First-principles data

crystal & space group & case & functional & remark & result & experiment \\
\hline
Ge$_4$Sn$_2$SeTe$_5$ & P3m1, trigonal & - & DD-r2SCANH & - & calculated E$_{gap}$ 0.62 eV & - \\
ZrTi$_2$Se$_6$ & R$\bar{3}$, rhombohedral & +4.5% biaxial strain in the (0001) plane, other dimensions held & r2SCAN+D3(BJ) & without LO-TO splitting & highest optical phonon frequency at Γ 252 cm-1 & - \\
TaAu2Cu & P4mm & - & r²SCAN & - & average volume per atom 16.1 Å³ per atom & - \\
Zn4SSe2Te & I-42m & -3% uniaxial strain along [001], other dimensions held & r2SCAN0+SOC & - & calculated E$_{gap}$ 3.34 eV & - \\
ScY$_3$Ag$_2$ & P4/mmm, tetragonal & - & MACE-MPA-0 (machine-learned potential) & - & compression modulus 54 GPa & - \\
tantalum nitride (TaN) & P6$_3$/mmc, hexagonal & - & optB88-vdW & - & average volume per atom 10.8 Å³ per atom & volume 9.89 Å³/atom (diffraction) \\
KRbMgZn$_2$Se$_4$ & Cm, monoclinic & - & r²SCAN & - & ⟨ε$_∞$⟩ 4.717; mean long-wavelength refractive index 2.172 & - \\
Mg3VO4 & P2/c & -3.6% biaxial strain in the (100) plane & HSE06 & - & calculated E$_{gap}$ 3.74 eV & - \\
Sr$_4$MgCdP$_2$As$_2$ & Pm, monoclinic & - & LDA & - & average volume per atom 26.6 Å³ per atom & - \\
Mg$_4$RhAg & P4/mmm, tetragonal & - & r²SCAN & without LO-TO splitting & highest optical phonon frequency at Γ 342 cm-1 & - \\
V$_2$Mn & I4/mmm, tetragonal & - & r²SCAN & - & min. optical phonon freq. at Γ (imag. as negative) 233.9 cm-1 & - \\
ZrTiZnGa & I$\bar{4}$m2, tetragonal & - & MS1 & - & formation energy per atom -0.43 eV/atom & - \\
TiTaW$_4$ & Cmmm, orthorhombic & - & EAM (force field) & without LO-TO splitting & highest optical phonon frequency at Γ 273 cm-1 & - \\
Ti$_2$Mg & C2/m, monoclinic & - & MS-B86bl & - & average volume per atom 19.1 Å³ per atom & - \\
CdScSbTe & R3m, rhombohedral & - & PBEsol & - & formation energy per atom -0.40 eV/atom & - \\
Pd$_2$PtSe$_6$ & R$\bar{3}$, rhombohedral & - & r²SCAN & doubtful: it includes the strain energy of another functional's geometry & formation energy per atom -0.35 eV/atom & - \\
Ga$_3$AlAs$_2$Bi$_2$ & Cmm2, orthorhombic & - & PET-OMAD-S (machine-learned potential) & - & average volume per atom 27.0 Å³ per atom & - \\
MgRhZn & Pm, monoclinic & - & vdW-DF2 & - & formation energy per atom -0.44 eV/atom & - \\
Rb$_2$MgI$_2$Cl$_2$ & I4/mmm, tetragonal & - & PBEsol & doubtful: the cell and its end members may not have kept one structure & E$_{mix}$ (ref. Rb$_2$MgI$_4$ and Rb$_2$MgCl$_4$, both I4/mmm) 68.56 meV/atom & - \\
TiPdAs & P$\bar{6}$2m, hexagonal & - & PET-OMat-S (machine-learned potential) & - & average volume per atom 16.0 Å³ per atom & - \\
LiFeF$_4$ & Cmmm, orthorhombic & -0.8% uniaxial strain along [100] & r2SCANh & - & maximum site-projected spin moment 4.187 μB; strain energy per atom 0.394 meV/atom; uniaxial stress (+ tensile, − compressive) -1.504 GPa & - \\
Ti$_5$S$_2$Se$_6$Te$_2$ & P3m1, trigonal & +2% biaxial strain in the (0001) plane, other dimensions held & rVV10 & - & mean density of states in a window of roughly ±0.4 eV centred on E$_F$ 0.516 states/eV per atom; strain energy per atom 7.277 meV/atom; average in-plane stress (tensile positive) 2.397 GPa & - \\
Ca$_3$Se$_2$Te & P$\bar{3}$m1, trigonal & - & r²SCAN & - & average electron effective mass 0.39 m_e & - \\
Ti$_2$ZrC$_3$ & Immm, orthorhombic & - & HISS & - & average volume per atom 10.9 Å³ per atom & - \\